DFT results

- BaZn2Al in R-3m: r²SCAN resistivity from phonons at 300 K (in the basal plane) 30.84 μΩ cm, resistivity from phonons at 300 K (along c) 92.80 μΩ cm, electron-phonon coupling constant λ 0.856, electrons' mean free path at 300 K 4.128 nm
- titanium nickel silicide (TiNiSi4) in P4/mmm: r²SCAN resistivity from phonons at 300 K (in the basal plane) 17.04 μΩ cm, resistivity from phonons at 300 K (along c) 14.04 μΩ cm, electron-phonon coupling constant λ 0.236, electrons' mean free path at 300 K 10.95 nm
- NbO in Pm-3m, -1% uniaxial strain along [111]: r²SCAN resistivity from phonons at 300 K (in the basal plane) 18.31 μΩ cm, resistivity from phonons at 300 K (along c) 17.86 μΩ cm, electron-phonon coupling constant λ 0.518, electrons' mean free path at 300 K 8.272 nm; vs experiment: unstrained NbO (Pm-3m): resistivity 21 μΩ cm (295 K), resistivity 20 μΩ cm (300 K, approximate, NbOx with x 0.98 to 1.02)
- ZrIn2Al intermetallic in I4/mmm, using the ZrIn2Ga cell parameters: r²SCAN resistivity from phonons at 300 K (in the basal plane) 10.58 μΩ cm, resistivity from phonons at 300 K (along c) 11.70 μΩ cm, electron-phonon coupling constant λ 0.203, electrons' mean free path at 300 K 17.26 nm
- La2Y2Pt2O in I4/mmm: r²SCAN resistivity from phonons at 300 K (in the basal plane) 40.03 μΩ cm, resistivity from phonons at 300 K (along c) 67.74 μΩ cm, electron-phonon coupling constant λ 0.459, electrons' mean free path at 300 K 4.546 nm
- Ir5In intermetallic in P-62m, using the Pt5In cell parameters: PBEsol resistivity from phonons at 300 K (in the basal plane) 48.89 μΩ cm, resistivity from phonons at 300 K (along c) 24.77 μΩ cm, electron-phonon coupling constant λ 0.385, electrons' mean free path at 300 K 3.684 nm
- CoAl4 in I4/mmm: r²SCAN resistivity from phonons at 300 K (in the basal plane) 7.237 μΩ cm, resistivity from phonons at 300 K (along c) 10.11 μΩ cm, electron-phonon coupling constant λ 0.310, electrons' mean free path at 300 K 13.59 nm
- TaW3 in P4/nmm: r²SCAN resistivity from phonons at 300 K (in the basal plane) 4.247 μΩ cm, resistivity from phonons at 300 K (along c) 5.463 μΩ cm, electron-phonon coupling constant λ 0.230, electrons' mean free path at 300 K 28.57 nm
- Ba2MgPd in R3m: r²SCAN resistivity from phonons at 300 K (in the basal plane) 53.64 μΩ cm, resistivity from phonons at 300 K (along c) 45.52 μΩ cm, electron-phonon coupling constant λ 0.217, electrons' mean free path at 300 K 9.026 nm
- zirconium selenide (ZrSe) in P6_3/mmc: PBEsol resistivity from phonons at 300 K (in the basal plane) 28.58 μΩ cm, resistivity from phonons at 300 K (along c) 25.92 μΩ cm, electron-phonon coupling constant λ 0.399, electrons' mean free path at 300 K 10.17 nm
- CaScSe2 in R-3m, on the lattice of CaYSe2: r²SCAN resistivity from phonons at 300 K (in the basal plane) 40.54 μΩ cm, resistivity from phonons at 300 K (along c) 59.57 μΩ cm, electron-phonon coupling constant λ 0.381, electrons' mean free path at 300 K 4.236 nm
- ordered Ba0.5Sr0.5Ga2 in P6/mmm: PBEsol resistivity from phonons at 300 K (in the basal plane) 49.88 μΩ cm, resistivity from phonons at 300 K (along c) 217.3 μΩ cm, electron-phonon coupling constant λ 0.512, electrons' mean free path at 300 K 3.537 nm
- calcium scandium antimonide (CaScSb) in P4/nmm: r²SCAN (remark: doubtful) resistivity from phonons at 300 K (in the basal plane) 86.09 μΩ cm, resistivity from phonons at 300 K (along c) 90.46 μΩ cm, electron-phonon coupling constant λ 0.297, electrons' mean free path at 300 K 5.153 nm
- VMo intermetallic in P4/mmm, superlattice period 3 + 3: r²SCAN resistivity from phonons at 300 K (in the basal plane) 9.225 μΩ cm, resistivity from phonons at 300 K (along c) 16.83 μΩ cm, electron-phonon coupling constant λ 0.478, electrons' mean free path at 300 K 7.585 nm
- indium gallium telluride (In2GaTe3) in P-3m1, +2% biaxial strain parallel to (0001), zero out-of-plane strain: PBEsol resistivity from phonons at 300 K (in the basal plane) 31.21 μΩ cm, resistivity from phonons at 300 K (along c) 31.27 μΩ cm, electron-phonon coupling constant λ 0.723, electrons' mean free path at 300 K 4.936 nm
- TiNbSiC in P-6m2, using the TiNbGaC cell parameters: PBEsol resistivity from phonons at 300 K (in the basal plane) 20.49 μΩ cm, resistivity from phonons at 300 K (along c) 48.90 μΩ cm, electron-phonon coupling constant λ 0.480, electrons' mean free path at 300 K 5.485 nm
- Zn3GaO4 in I-42m: PBEsol resistivity from phonons at 300 K (in the basal plane) 17.36 μΩ cm, resistivity from phonons at 300 K (along c) 18.25 μΩ cm, electron-phonon coupling constant λ 0.272, electrons' mean free path at 300 K 15.65 nm
- TaHfCN in R3m: PBEsol (remark: doubtful) resistivity from phonons at 300 K (in the basal plane) 15.27 μΩ cm
- Hf2NbSb in P4/mmm: r²SCAN resistivity from phonons at 300 K (in the basal plane) 29.23 μΩ cm, resistivity from phonons at 300 K (along c) 18.51 μΩ cm, electron-phonon coupling constant λ 0.359, electrons' mean free path at 300 K 6.277 nm
- MoNi2Cu intermetallic in P4/mmm, using the MoPt2Cu cell parameters: PBEsol resistivity from phonons at 300 K (in the basal plane) 19.46 μΩ cm, resistivity from phonons at 300 K (along c) 19.18 μΩ cm, electron-phonon coupling constant λ 0.358, electrons' mean free path at 300 K 5.793 nm
- TiRh2Cu intermetallic in P4/mmm: r²SCAN resistivity from phonons at 300 K (in the basal plane) 28.36 μΩ cm, resistivity from phonons at 300 K (along c) 48.48 μΩ cm, electron-phonon coupling constant λ 0.474, electrons' mean free path at 300 K 3.923 nm
- Sc3PdAg2 intermetallic in P4/mmm: r²SCAN resistivity from phonons at 300 K (in the basal plane) 19.25 μΩ cm, resistivity from phonons at 300 K (along c) 26.10 μΩ cm, electron-phonon coupling constant λ 0.429, electrons' mean free path at 300 K 4.936 nm
- yttrium oxide (Y3O) in R-3c: r²SCAN resistivity from phonons at 300 K (in the basal plane) 154.8 μΩ cm, resistivity from phonons at 300 K (along c) 38.79 μΩ cm, electron-phonon coupling constant λ 0.442, electrons' mean free path at 300 K 2.567 nm
- V2NbSi2 in P4/mbm: PBEsol (remark: doubtful) resistivity from phonons at 300 K (in the basal plane) 71.67 μΩ cm, resistivity from phonons at 300 K (along c) 121.6 μΩ cm, electron-phonon coupling constant λ 1.234, electrons' mean free path at 300 K 1.456 nm